First-principles data

Si7C3 (space group R3m) (-0.75% biaxial strain in the (0001) plane) was studied in GFN1-xTB (tight binding), where its volume equals 14.9 Å³/atom.

Within DFT-PBEsol, tetragonal scandium yttrium nitride (Sc4YN5) (space group I4/mmm, No. 139) (+0.5% uniaxial strain parallel to [001]) is found to have a volume of 11.9 Å³/atom.

Within PET-OMat-S (machine-learned potential), zinc-blende SiC is found to have a volume of 10.5 Å³/atom. Measurements on SiC (F-43m) find a volume of 10.35 Å³/atom (diffraction).

Within Stillinger-Weber (force field), CdHg2ZnS4 (space group Cm) is found to have a volume of 23.6 Å³/atom.

Within DFT-PBEsol, trigonal Al3PAs2 (space group P3m1, No. 156) ((0001) biaxial strain, ε = +1.5%) is found to have a volume of 22.6 Å³/atom.

AlAsO4 (space group I-4) was studied in DFT-PBE, where its volume equals 16.6 Å³/atom. In experiments on AlAsO4 (P3121), the volume is 13.61 Å³/atom (173 K, diffraction).

Within DFT-PBE, SrAl2ZrO6 (space group Imm2) is found to have a volume of 10.7 Å³/atom.

CuAu-ordered Ga2SbAs (space group P-4m2, No. 115) was studied in DFT-r2SCAN, where its volume equals 25.7 Å³/atom.

Within DFT-r2SCAN, CuNiSe2 (space group P3m1) (-2% biaxial strain in the (0001) plane) is found to have a volume of 17.9 Å³/atom.

Within MACE-MPA-0 (machine-learned potential), ScY (space group P-6m2) is found to have a volume of 28.6 Å³/atom.

triclinic SnMg4GeSi2O12 (space group P1, No. 1) ((100) biaxial strain, ε = +1%) was studied in DFT-PBEsol, where its volume equals 12.0 Å³/atom.

tetragonal strontium zirconium lead oxide (Sr2ZrPbO6) (space group P4/mmm, No. 123) was studied in DFT-PBE, where its volume equals 15.1 Å³/atom.

tetragonal cobalt copper antimonide (Co3Cu3Sb2) (space group P4mm, No. 99) was studied in DFT-PBEsol, where its volume equals 13.1 Å³/atom.

monoclinic ruthenium cobalt nickel silicide (Ru2CoNiSi8) (space group Cm, No. 8) (-2% uniaxial strain parallel to [001]) was studied in PET-OMat-S (machine-learned potential), where its volume equals 13.8 Å³/atom.

Within optB88-vdW, orthorhombic LaOH (space group Fddd, No. 70) (pressurized to 12 GPa) is found to have a volume of 15.7 Å³/atom.

Ga-I (pressurized to 4 GPa) was studied in DFT-PBE, where its volume equals 18.9 Å³/atom. As measured, Ga (Cmce) at ambient pressure has a volume of 19.59 Å³/atom (diffraction).

trigonal Hf5S2Se8 (space group P-3m1, No. 164) ((0001) biaxial strain, ε = -1.5%) was studied in PET-OMat-S+D3(BJ) (machine-learned potential), where its volume equals 23.2 Å³/atom.

tetragonal Zn2SSe (space group P-4m2, No. 115) was studied in DFT-PBE, where its volume equals 21.8 Å³/atom.

Within MACE-MPA-0+D3(BJ) (machine-learned potential), tetragonal ZrCaO2I2 (space group P4mm, No. 99) is found to have a volume of 22.1 Å³/atom.

Within SevenNet-0 (machine-learned potential), TaTi3N4 (space group Pmm2) is found to have a volume of 10.2 Å³/atom.

Within DFT-PBEsol, rhombohedral copper niobium oxide (CuNbO3) (space group R-3c, No. 167) is found to have a volume of 10.9 Å³/atom. When CuNbO3 (C2/m) is measured, the volume is 13.54 Å³/atom (diffraction).

Within DFT-PBE, orthorhombic Li8SiGeO8 (space group Amm2, No. 38) (+1% uniaxial strain parallel to [010]) is found to have a volume of 9.6 Å³/atom.

Within DFT-r2SCAN, trigonal Ga2BP3 (space group P3m1, No. 156) (pressurized to 1.5 GPa) is found to have a volume of 17.1 Å³/atom.

trigonal Si2CGe (space group P3m1, No. 156) (pressurized to 4 GPa) was studied in DFT-PBE, where its volume equals 15.0 Å³/atom.